First-principles data

Within PET-OMat-S (machine-learned potential), ZrNi4As2 in P42/mnm is found to have an energy of formation of -0.55 eV per atom.
A P_O center (next to 6 Mg) in Mg2ZnO3 in P-3m1 (1-in-27 replacement) was studied in GGA-PBE, where its lattice constant a equals 3.077 Å, its lattice constant c equals 7.453 Å, its mean distance from the doped site to its 6 nearest neighbours equals 2.355 Å and its change in volume per atom equals 3.922 %.
Within r²SCAN, Z phase (NbCrN) is found to have a lattice constant a of 3.006 Å and a lattice constant c of 7.360 Å. In the lab, it shows a = 3.037, c = 7.391 Å (diffraction).
Hf2ZrTi2N5 in I4/mmm was studied in GGA-PBE, where its density of states within about 0.4 eV of the Fermi level equals 0.375 states/eV per atom.
Within GGA-PBEsol, a neutral N interstitial in Pt in Fm-3m (27-atom cell, from the pure elements) is found to have a defect formation energy of 2.37 eV.
Within GGA-PBE, a nanosheet of WS2 in P63/mmc (4 ML) is found to have an electron affinity of 3.88 eV. When WS2 (R3m) is measured, the electron affinity is 3.62 eV (film, 1 layer, inverse photoemission with UPS).
Within GGA-PBEsol, the (100) surface of Hg5S2Se2Te in Imm2 (4.3 Å film) is found to have a mean distance to the nearest neighbour of 2.547 Å, a distance between the film's outermost nuclei of 3.596 Å and a shortest distance between two atoms of 2.455 Å.
Within WC, the (001) surface plane of rutile MgF2 in P42/mnm (6.2 Å slab) is found to have a theoretical smallest direct gap of 6.286 eV. Experimentally, bulk MgF2 (P42/mnm) has a band gap of 12.2 eV.